Simulation summary

TaTe4 [P4/mcc] was studied in PBE, where its frequency of the lowest Γ-point optical mode (negative values denote imaginary frequencies) equals 63.05 1/cm.
Within MACE-MPA-0 (machine-learned potential), BaLi9Co2 [P6/mmm, hexagonal] is found to have a bulk modulus of 18 GPa.
Within GFN1-xTB (tight binding), ordered AlP0.75As0.25 [Cm, monoclinic] is found to have an arithmetic mean of the Voigt and Reuss shear moduli of 35.96 GPa, a VRH-averaged elastic modulus E of 92.02 GPa, a VRH Poisson's ratio of 0.279, an empirically estimated Vickers hardness of 5.431 GPa, a longitudinal sound speed in the polycrystalline material of 6.631 km/s and a polycrystalline shear wave velocity of 3.670 km/s.
ordered GaAs0.6Sb0.4 [C2, monoclinic] was studied in PET-OMAD-S+D3(BJ) (machine-learned potential), where its atomic volume equals 24.0 A^3/atom.
Within PET-MAD-S 1.6 (machine-learned potential), ordered W0.75Mo0.25O3 [P4, tetragonal] is found to have an atomic volume of 13.6 A^3/atom.
Within WC, WSiC2 [P63mc, hexagonal] is found to have a near-Fermi-level density of states (DOS, window half-width ≈ 0.2 eV) of 0.475 states/eV per atom.
In7P4As3 [Cm, monoclinic] was studied in PET-MAD-S 1.6 (machine-learned potential), where its bulk modulus equals 61 GPa.
Within PBE, ordered ZnIn0.5Al1.5O4 [Cm, monoclinic] (+2% uniaxial strain along [100]) is found to have an atomic volume of 10.9 A^3/atom.
Within PBEsol, Al5P4As [Imm2] (-3% uniaxial strain along [100], other dimensions held) (remark: doubtful) is found to have a static dielectric constant ε_0 of 10.6.
PbSi5Ge6 [P3m1] (-1.5% uniaxial strain along [0001]) was studied in AM05, where its near-Fermi-level density of states (DOS, window half-width ≈ 0.4 eV) equals 0.112 states/eV per atom.
Within HSEsol, La2RuScO6 [P4/mmm, tetragonal] is found to have a calculated electronic band gap of 0.00 eV.
Within PBE+D3(BJ), PbSi3C4 [Pmm2, orthorhombic] is found to have an E_f of 0.27 eV atom⁻¹.
Within PET-OMAD-S (machine-learned potential), CSi5 [P3m1, trigonal] is found to have an atomic volume of 16.5 A^3/atom.
ordered Mg0.5Zn0.5O [P3m1, trigonal] was studied in MACE-MPA-0+D3(BJ) (machine-learned potential), where its atomic volume equals 12.0 A^3/atom.
GeSi2 [C2/m, monoclinic] was studied in HSE06@PBE, where its calculated electronic band gap equals 0.93 eV.
Within PET-OMat-S (machine-learned potential), Sc5In3N8 [Pmm2] (+1.6% uniaxial strain along [010]) is found to have a strain energy E_s of 2.054 meV atom⁻¹ and a uniaxial normal stress (compression negative) of 3.338 GPa.
MoC2 [P6222, hexagonal] was studied in PBE, where its near-Fermi-level density of states (DOS, window half-width ≈ 0.2 eV) equals 0.359 states/eV per atom.
Within r²SCAN, In2NAs [P3m1] (-0.5% biaxial strain in the (0001) plane) is found to have a calculated electronic band gap of 0.00 eV.
thallium lead iodide (TlPbI3) [Pm-3m, cubic] was studied in PBE+D3, where its atomic volume equals 48.2 A^3/atom. In the lab, TlPbI3 (Cmcm) shows a volume of 40.81 Å³/atom (diffraction).
Within r²SCAN, Sc4Al3N7 [R-3m, rhombohedral] (-1.5% biaxial strain in the (0001) plane) is found to have an atomic volume of 9.8 A^3/atom.
Within EAM (force field), Fe2Ni5 [R-3m, rhombohedral] (remark: without LO-TO splitting) is found to have an ω_max(Γ) of 404 1/cm.
Cs2S [P63/mmc] was studied in PBE, where its atomic volume equals 40.0 A^3/atom. In experiments on Cs2S (Pnma), the volume is 39.93 Å³/atom (diffraction).
Pd4GeSi3 [Pm] was studied in PET-OMat-S (machine-learned potential), where its frequency of the lowest Γ-point optical mode (negative values denote imaginary frequencies) equals 81.31 1/cm.
SnHfO4 [Cmmm, orthorhombic] was studied in PBEsol, where its mass density equals 8.122 g/cm^3, its mean nearest-neighbour (NN) spacing equals 2.073 angstrom, its lattice constant a equals 6.774 angstrom, its unit-cell edge length b equals 6.825 angstrom, its lattice parameter c equals 3.195 angstrom and its average of the 6 shortest interatomic distances from the Hf site equals 2.072 angstrom.
3C-silicon carbide [F-43m, cubic] (-1% biaxial strain in the (001) plane) was studied in PBE, where its mass density equals 3.213 g/cm^3, its mean nearest-neighbour (NN) spacing equals 1.888 angstrom, its smallest first-neighbour distance of carbon equals 1.888 angstrom, its largest C–ligand distance in the first coordination shell equals 1.888 angstrom and its lattice strain perpendicular to the (001) planes equals 0.657 %. As measured, unstrained SiC (β, cubic, F-43m) has a density of 3.21 g/cm³ (theoretical).
ordered NiGe0.5Si0.5 [P21/m, monoclinic] (+2.4% biaxial strain in the (001) plane) was studied in LAK, where its near-Fermi-level density of states (DOS, window half-width ≈ 0.2 eV) equals 0.249 states/eV per atom.
Within rSCAN, ordered Zr1.5Ti1.5Hg [R32, rhombohedral] (+2% biaxial strain in the (10-10) plane, other dimensions held) is found to have a near-Fermi-level density of states (DOS, window half-width ≈ 0.2 eV) of 0.725 states/eV per atom.
Within PET-OMat-S (machine-learned potential), strontium magnesium tungstate (Sr2MgWO6) [I4/m, tetragonal] (+2% biaxial strain in the (001) plane) is found to have a frequency of the lowest Γ-point optical mode (negative values denote imaginary frequencies) of -63.87 1/cm.
Within PBE+U, ordered Cs0.5K3.5FeO3 [C2/m, monoclinic] is found to have an E_f of -1.44 eV atom⁻¹.
Within PBEsol, Sn3SeTe2 [C2/m, monoclinic] (+1.6% uniaxial strain along [010]) is found to have an atomic volume of 29.6 A^3/atom.
Within PBEsol, ZnZrN2 [Ima2, orthorhombic] is found to have an atomic volume of 17.6 A^3/atom.
Within rev-vdW-DF2, MoVTe2Se2 [P3m1, trigonal] (+1% biaxial strain in the (0001) plane) is found to have a near-Fermi-level density of states (DOS, window half-width ≈ 0.2 eV) of 0.297 states/eV per atom, a spin polarisation near the Fermi level of -42.45 %, a maximum site-projected spin moment of 0.788 μ_B, a strain energy E_s of 2.271 meV atom⁻¹ and a direction-averaged in-plane stress σ_ip (positive for tension) of 1.540 GPa.